{"compound": "non-crystalline SiO2 carrying 4.1 OH per nm² of surface", "system": "C atom (in C4H10O2Si; bonded to 3 H and C; one of 2 alike) of the adsorbed product of the step O-H* + O-Si(OEt)3* → (O)2Si(OEt)2* + EtOH (earlier: Si(OEt)4 binds at O-H and loses OEt as EtOH), 0.69 nm⁻² coverage", "method": "r2SCAN ΔSCF on r2SCAN+rVV10 geometries", "remark": "its lab check passed, but had no case like this; one small patch, and a learned potential made the glass; the surface is metastable, as it has a lower form; the product may have lower forms", "C 1s BE (vs. E_vac of the adsorbate-free surface, one-point calibration to experiment) [eV]": 290.56}
{"compound": "the gas-phase reaction InMe2(vinyl) → InHMe2 + C2H2", "method": "transition-state theory on ωB97M(2)//PBE0-D3(BJ)", "remark": "not checked against measurements", "log10 k_uni (s⁻¹) in the high-pressure limit at 200 °C": -11.1, "log10 k_uni (s⁻¹) in the high-pressure limit at 300 °C": -6.8, "log10 k_uni (s⁻¹) in the high-pressure limit at 400 °C": -3.8}
{"compound": "the reaction BH2OC(CH3)(CHC(CH3)(O))* → BHOC(CH3)(CHC(CH3)(O))* + H* on Mo(321)", "method": "r2SCAN+rVV10//rev-vdW-DF2", "remark": "not checked against measurements", "ΔrE for separately adsorbed species [eV]": -0.67}
{"compound": "intermediate in the aqueous oxidation of the Ge-Si bond of Ge(OSiH3)2(SiH3)-SiH3 (a cluster model of SiGe under its native oxide) by H2O2", "system": "3 further explicit waters, etchant at 1 mol/L, multistep oxidation; at this point: with the bond broken and nothing in its place", "method": "B3LYP-D4/C-PCM", "Ge–Si distance to the leaving group [Å]": 5.553}
{"compound": "amorphous In-Ga-Zn oxide (In:Ga:Zn = 2:3:1)", "system": "Ga atom (bonded to 4 O; 3.13 Å from the defect) at an O vacancy holding one H (charge +1; as H on metal; the missing O was bonded to 1 In and 2 Ga; nearest metals Ga at 1.7 Å, In at 2.0 Å, Ga at 2.8 Å, Ga at 2.9 Å and Ga at 3.3 Å)", "method": "HSE06 on r2SCAN geometries", "remark": "such values missed their lab check; a learned potential made the glass", "quadrupole interaction constant C_Q of the ⁷¹Ga nucleus [MHz]": -23.2}
{"compound": "gas-phase dissociation ZrF4(SMe2)⁻ (in loosely held pieces) → ZrF3(SMe2)⁻ + F", "method": "ωB97M-V//ωB97X-D3(BJ)", "remark": "not checked against measurements; a ground state's spin is unsure", "E_diss at 0 K [eV]": 6.88}
{"compound": "an O vacancy near the interface of orthorhombic Hf0.5Zr0.5O2(100) on amorphous SiO2", "system": "0.3 Å into the orthorhombic Hf0.5Zr0.5O2 from interface 1", "method": "TASK", "remark": "one site in one model; the same calculation in HSE06 missed its lab check", "ε(+2/0) − E_VBM (orthorhombic Hf0.5Zr0.5O2) [eV]": 3.46, "ε(0/-1) − E_VBM (orthorhombic Hf0.5Zr0.5O2) [eV]": 4.62, "ε(-1/-2) − E_VBM (orthorhombic Hf0.5Zr0.5O2) [eV]": 4.49}
{"compound": "Si dangling bond (backed by three O) with added H near the interface of SiO2 on Si(001) (model 4)", "system": "at a depth of 3.3 Å in amorphous SiO2 from interface 1", "method": "DFT-HSE06", "remark": "one site in one model; its depth differs with its charge; a lower structure may be missing; this method missed its lab check", "dissociation energy to release a free H atom with the Fermi level at the VBM of Si (positive if bound) [eV]": 3.40, "Eb vs. free H atom (EF at Si midgap, positive if bound) [eV]": 3.97}
{"compound": "Mg", "space_group": "P63/mmc", "system": "1/3[-12-10](10-11) slip", "method": "DFT-r2SCAN", "remark": "not checked against measurements", "unstable SFE with both in-plane and out-of-plane relaxation [mJ/m²]": 351, "fractional slip displacement at the energy maximum, with lateral as well as normal relaxation": 0.5}
{"compound": "beta-Si3N4", "system": "diffusion of interstitial arsenic, path: the lowest for long-range travel along one line, charge -1", "method": "DFT-HSE06", "remark": "not checked against measurements", "migration barrier [eV]": 0.39, "ΔVm (> 0 if the migration barrier rises under compression) [Å3]": -1.6, "strain derivative of the migration barrier for biaxial strain in the (001) plane (tensile positive) [meV/%]": 53, "(∂Em/∂ε)_min over orientations, uniaxial stress along [100], tension positive [meV/%]": -49, "(∂Em/∂ε)_max over orientations, uniaxial stress along [100], tension positive [meV/%]": 105}
{"compound": "amorphous form of Ga2O3", "system": "O atom (bonded to 3 Ga; 2.88 Å from the defect) at an O vacancy holding one H (charge -1; as H on metal; the missing O was bonded to 3 Ga; nearest metals Ga at 1.3 Å, Ga at 1.8 Å, Ga at 2.5 Å, Ga at 3.0 Å and Ga at 3.1 Å)", "method": "LAK on r2SCAN geometries", "remark": "such values missed their lab check; a learned potential made the glass; metals trap two of the electrons, and in HSE06 such forms are almost never as stable as charge +1", "NQCC C_Q for ¹⁷O [MHz]": 5.23}
{"compound": "layered hexagonal AlN alloyed with Ca and Hf (12.5% and 12.5% of the cation sublattice, respectively), flat layers imposed", "system": "cell and ions relaxed to zero stress, single Al36Ca6Hf6N48 SQS cell", "method": "r2SCAN+rVV10", "effective CN of Al": 4.3, "mean interatomic distance from Al to its bonded neighbors [Å]": 1.963, "effective CN of Hf": 4.7, "mean interatomic distance from Hf to its bonded neighbors [Å]": 2.094, "effective CN of Ca": 4.9, "mean interatomic distance from Ca to its bonded neighbors [Å]": 2.251}
{"compound": "IrAl", "space_group": "Pm-3m", "system": "self-supporting film (orientation (110), thickness 1.06 nm), conduction along [001] at 300 K, 5 atomic planes thick", "method": "PBEsol on rescaled r2SCAN geometries", "remark": "not checked against measurements", "ballistic conductance per unit width G/W [G₀/nm]": 10.9, "ballistic conductance per unit cross-sectional area [×10¹⁵ S/m²]": 0.802, "conductance per unit cross section relative to bulk in the ballistic limit": 2.34, "conductivity normalised by its bulk value at the same constant τ": 2.08}
{"compound": "CaPdPb", "space_group": "Pnma", "system": "axes b < a < c", "method": "DFT-r2SCAN", "lattice parameter a [Å]": 7.373, "lattice constant b [Å]": 4.727, "c [Å]": 8.198, "lab value": "a = 7.306, b = 4.658, c = 8.226 Å (powder X-ray diffraction, on the paper's own axes)"}
{"compound": "gaseous AlMe2(NHtBu)", "system": "name: (tert-butylamido)dimethylaluminium", "method": "binary-encounter-Bethe (BEB) theory on Hartree-Fock orbitals with an ωB97M-V threshold", "remark": "not checked against measurements", "total electron-impact ionization cross section Q_ion(10 eV) [Å²]": 0.249, "total electron-impact ionization cross section Q_ion(12 eV) [Å²]": 0.782, "total electron-impact ionization cross section Q_ion(15 eV) [Å²]": 2.54, "total electron-impact ionization cross section Q_ion(20 eV) [Å²]": 7.55, "total electron-impact ionization cross section Q_ion(30 eV) [Å²]": 14.7, "total electron-impact ionization cross section Q_ion(50 eV) [Å²]": 20.6}
{"compound": "amorphous HfAl2O5 network", "system": "reaction Hf-O + HF → Hf-F + H-O of one molecule with one Hf-O bond, at one 2.07 Å bond picked for a low product, with the attacked Hf bonded to 7 O, and the leaving O to 2 Al and 1 Hf at angles of 103° and 104° to the bond, in the product", "method": "r2SCAN+rVV10", "remark": "a learned potential made the glass; other bonds change too; the molecule splits at another bond first; the attacked bond doesn't fully break", "atoms-in-molecules (AIM) charge on the Hf undergoing attack [e]": 2.67, "Bader charge of the leaving oxygen [e]": -1.44, "Bader charge of the molecule-derived F [e]": -0.74, "transferred-H Bader charge [e]": 0.66}
{"compound": "zinc-blende InP", "space_group": "F-43m", "system": "Bi on P's site", "method": "DFT-HSE06", "remark": "spin-orbit coupling matters here, and is left out; a charge may not be stable", "(0/+1) donor level above the valence band [eV]": 0.09, "donor ionization energy (0/+1) [eV]": 1.33}
{"compound": "otherwise H-covered Ge(001)-2×1, strained by −3.0% in its plane", "system": "reaction Cl* + H* → HCl(g) (recombinative desorption) at the two atoms of one dimer (Ge-Cl and Ge-H), 2.41 nm² cell", "method": "r2SCAN+rVV10", "E_ZPE(TS) − E_ZPE(initial state) [eV]": -0.07, "zero-point vibrational contribution to the energy of reaction to the separated products [eV]": -0.06}
{"compound": "the gas-phase dissociation SnH2(OMe) → SnH2 + OCH3", "method": "r2SCAN-D4//ωB97X-D3(BJ)", "remark": "not checked against measurements", "D_0 [eV]": 2.19}
{"compound": "4H-SiC", "space_group": "P63mc", "system": "interstitial Mo, 4H polytype, neutral", "method": "DFT-r2SCAN", "Mo–Si distance to the 3 nearest Si neighbors [Å]": 2.20, "force constant k of the Mo–Si stretch (3 nearest Si atoms) [eV/Å²]": 17.5, "Mo–C distance to the 3 nearest C neighbors [Å]": 2.21, "force constant k of the Mo–C stretch (3 nearest C atoms) [eV/Å²]": 14.1, "interatomic distance r between Mo and its 4th–6th closest C atoms [Å]": 2.32, "radial spring constant between molybdenum and the 4th to 6th closest carbon atoms [eV/Å²]": 6.7}
{"compound": "InGaZnO4", "space_group": "P2/m", "system": "complex formed by a missing gallium atom and silicon replacing gallium (VGa–SiGa), Ga and Zn ordered in rows, charge -1, spin 1/2, about C1 symmetry, nucleus: O with 2 Ga at 1.89 to 2.20 Å and 2 Zn at 1.98 to 1.99 Å, 2.55 Å from the atom with the most spin", "method": "r2SCAN on HSE06 geometries", "remark": "this charge is never the stable one; the sign means little, as η is near 1", "¹⁷O NQCC [MHz]": 3.23}
{"compound": "monoclinic ZrO2(-111), hydroxylated (4.5 bridging OH per nm²)", "system": "reaction [C4H10O3P]H* + Ru(EtCp)2 → [C4H10O3P]Ru(EtCp)* + EtCpH (Ru(EtCp)2 = bis(ethylcyclopentadienyl)ruthenium) at a full inhibitor layer of butylphosphonic acid (bound by BuPO3H2 + OH* → PC4H10O3* + H2O; 4.5 per nm²), at a gas pressure of 10 Pa, in a 1.33 nm² simulation cell", "method": "transition-state theory on r2SCAN+rVV10", "remark": "not checked against measurements; the reference layer relaxed to a lower form; with estimated vibrations", "log10 k_des (k_des in s⁻¹) for the gaseous product at 250 °C": 6.7, "log10 of the reactive sticking probability at 250 °C": -27.5}
{"compound": "single O adatom on a freestanding 1T-SnSe2 monolayer", "method": "rev-vdW-DF2", "remark": "the same atoms are lower as another defect; not checked against measurements", "binding energy of the free neutral atom to the sheet (positive if bound) [eV]": 3.95}
{"compound": "clean W(110) vs. a-Si3N4 bearing 4.3 NH2/nm² and 4.3 NH/nm²", "system": "initial uptake of Mo(CO)6 after the inhibitor iodoethane (100 Pa; a full layer wherever it stays), precursor supplied at 10 Pa", "method": "transition-state theory on optB88-vdW//r2SCAN+rVV10 (no better than guessing on published processes)", "remark": "r2SCAN+rVV10 missed its lab check on sticking probabilities; first steps on ideal surfaces, not a film's selectivity; one patch of a glass that a learned potential made; the limits are for a further step that takes 1 s or no time; the slab has a lower form; this approach missed its lab check on selectivity; uptake on W(110) is rough", "lower limit of log10 of the uptake-rate ratio W(110)/Si3N4 at 350 °C": -2.2, "orders of magnitude by which uptake on W(110) is faster than on Si3N4 at 350 °C, upper limit": 0.5}
{"compound": "bare Cu(111)", "system": "H2O adsorbed on a full inhibitor layer of pyridine (bound by pyridine → C5H4N* + ½ H2; 4.7 per nm²), 1.48 nm² cell", "method": "transition-state theory on optB88-vdW//r2SCAN+rVV10", "remark": "r2SCAN+rVV10 missed its lab check on layers' densities and losses", "Ea(molecular desorption, 250 °C) in the Arrhenius rate law [eV]": 0.21, "log10 of the first-order rate constant for molecular desorption in s⁻¹ at 150 °C": 12.4, "log10 of the first-order rate constant for molecular desorption in s⁻¹ at 250 °C": 12.8}
{"compound": "the reaction Ta(CH3CH(CH2)CH3)Br4* → TaBr4* + CH3CH(CH2)CH3* on Al-terminated Al3Ta(110)", "method": "rev-vdW-DF2", "remark": "the barrier may be too low, as DFT didn't follow the whole path", "stretched Ta-C bond length in the TS geometry (bond breaking) [Å]": 3.23, "magnitude of the TS imaginary frequency with the slab atoms held fixed [cm-1]": 37, "net Bader charge on the adsorbate in the activated complex [e]": -2.32, "ΔE_ZPE‡ for the forward reaction [eV]": -0.04}
{"compound": "non-crystalline Al2O3 with 7.2 surface OH groups per square nanometer", "system": "reaction O-H* + MoO2Cl2 → O-MoO2Cl* + HCl at a full inhibitor layer of 1-octanethiol (bound by OctSH + OH* → C8H17S* + H2O; 4.5 per nm²), less one molecule per cell,, at a gas pressure of 10 Pa, in a 1.11 nm² simulation cell", "method": "transition-state theory on optB88-vdW//r2SCAN+rVV10", "remark": "not checked against measurements; one patch of a glass that a learned potential made; the slab has a lower form; with estimated vibrations", "log10[k(400 °C)/s⁻¹] for the adsorbed precursor state reacting": 7.6}
{"compound": "interstitial F in a non-crystalline In-Ga-Zn mixed oxide (In:Ga:Zn = 1:3:6 by moles of metal)", "system": "fluoride when the charge is -1, F bridging Zn, Zn and In at 1.97, 2.23 and 2.27 Å respectively, Fermi level at the CB minimum, μ_F taken from ½F2", "method": "DD-PBE0", "remark": "a learned potential made the glass; not checked against measurements; one site in one model", "defect formation energy, q = -1 [eV]": -3.57}
{"compound": "otherwise H-passivated Si(110) surface", "system": "reaction SiCl2(g) → SiCl2* (addition to dangling bonds; the Si atom bridges the two sites) at two bonded surface atoms (bare Ge and bare Ge), periodic surface cell, 1.25 nm²", "method": "RPBE//r2SCAN+rVV10", "remark": "not checked against measurements", "ΔE_rxn from the separated reactants to the product [eV]": -0.86}
{"compound": "initially bare anatase TiO2(101), after replacing 3.4 O per nm² by S", "system": "1.16 nm^2 surface supercell", "method": "HSE06//r2SCAN+rVV10", "shift of the vacuum level from the unmodified surface, relative to the potential deep in the slab [eV]": 0.63}
{"compound": "amorphous phase of In-Ga-Zn-O with 1:3:2 cation stoichiometry", "system": "O atom (bonded to 1 In, 1 Ga and 1 Zn; 3.49 Å from the defect) at interstitial H (charge -1; as a hydroxyl; nearest metals Ga at 2.4 Å, Zn at 2.5 Å, Zn at 2.5 Å, Zn at 2.7 Å and Ga at 2.7 Å)", "method": "LAK on r2SCAN geometries", "remark": "such values missed their lab check; a learned potential made the glass; metals trap two of the electrons, and in HSE06 such forms are almost never as stable as charge +1; includes a lasting rearrangement of the glass", "NQCC C_Q for ¹⁷O [MHz]": 2.63}
{"compound": "gaseous Fe(acac)2", "system": "name: bis(acetylacetonato)iron", "method": "binary-encounter-Bethe (BEB) theory on Hartree-Fock orbitals with an ωB97M-V threshold", "remark": "not checked against measurements; Hartree-Fock's electronic state may differ from DFT's", "total electron-impact ionization cross section Q_ion(8 eV) [Å²]": 0.362, "total electron-impact ionization cross section Q_ion(10 eV) [Å²]": 1.37, "total electron-impact ionization cross section Q_ion(12 eV) [Å²]": 2.38, "total electron-impact ionization cross section Q_ion(15 eV) [Å²]": 4.33, "total electron-impact ionization cross section Q_ion(20 eV) [Å²]": 9.89, "total electron-impact ionization cross section Q_ion(30 eV) [Å²]": 19.2}